First-principles data

[PBEsol+SOC] B3 In2 P5 (Imm2, #44): calculated VBM–CBM gap = 0.00 eV
[PET-MAD-S 1.6 (machine-learned potential)] potassium indium selenide KInSe (Cmcm, #63): Hill-averaged shear modulus GH = 14.95 GPa, VRH Young's modulus = 37.85 GPa, VRH Poisson's ratio = 0.265, polycrystalline longitudinal sound velocity = 3.382 km/s, shear sound speed (polycrystalline) = 1.911 km/s, Debye temperature ΘD from the average sound velocity = 200.4 K
[rev-vdW-DF2] LuMgNO (P4/mmm), +1% biaxial strain in the (110) plane: strain energy per atom = 2.809 meV atom⁻¹, ⟨σ∥⟩ (tension positive) = 3.580 GPa
[DFT (r2SCAN)] Br4 Cs2 I2 Th1 (C2/m, #12): frequency of the highest optical mode at Γ in the computed cell = 182.7 cm⁻¹, mixing energy relative to Cs2ThI6 and Cs2ThBr6 in the P-3m1 structure = 2.689 meV atom⁻¹
[PET-OMat-S (machine-learned potential)] CsCl-type RhIn (Pm-3m, #221), +1.6% equibiaxial strain in (110), other strain components zero (remark: without LO-TO splitting): highest-frequency Γ mode without LO–TO splitting = 156 cm⁻¹
[SCAN0] Ba1 Cu2 Ge1 S3 Se1 (P1, #1): calculated direct band gap = 2.774 eV
[DFT-PBEsol] zinc lead fluoride ZnPbF6 (R-3, #148), ε_[1-100] = +2%, uniaxial: V/N = 14.5 A^3/atom [experiment: unstrained ZnPbF6 (R-3): volume 13.86 Å³/atom (diffraction)]
[r2SCAN+SOC] B20 PtAl (P213, #198): DOS near EF (about ±0.2 eV) = 0.196 states/eV per atom
[hybrid DFT (HSE06)] intermetallic Ti2CuAg3 (P-6m2, #187), (11-20) biaxial strain, ε = +0.75%: DOS near EF (about ±0.2 eV) = 0.583 states/eV per atom, strain energy per atom = 1.206 meV atom⁻¹, ⟨σ∥⟩ (tension positive) = 1.470 GPa
[DFT-PBEsol] Pb6 S2 Se3 (C2/m, #12): calculated VBM–CBM gap = 0.00 eV
[PET-MAD-S 1.6 (machine-learned potential)] Cs1 F5 Rb1 Sb1 (Amm2, #38): shear sound speed (polycrystalline) = 1.418 km/s, Debye temperature ΘD from the average sound velocity = 173.9 K
[WC] CuAu-ordered GaAlN2 (P-4m2), at 3 GPa: calculated VBM–CBM gap = 2.97 eV
[DFT (r2SCAN)] Cu4 Ge1 Hg2 S8 Si1 (Pm, #6): formation enthalpy = -0.45 eV/atom
[DFT-PBEsol] S1 Sb1 Sc2 (R3m, #160): V/N = 21.1 A^3/atom
[hybrid DFT (HSE06)] strontium niobium sulfide Sr2Nb2S7 (Cmc21, #36): calculated direct band gap = 1.170 eV
[DFT-PBEsol] magnesium zinc potassium fluoride MgZnK2F6 (Fm-3m, #225): lowest Γ-point phonon frequency excluding acoustic modes (imaginary reported as negative) = 63.72 cm⁻¹, orientationally averaged electronic relative permittivity εr,∞ = 2.240, isotropically averaged refractive index n(λ → ∞) = 1.497, birefringence (ne − no) = 0.000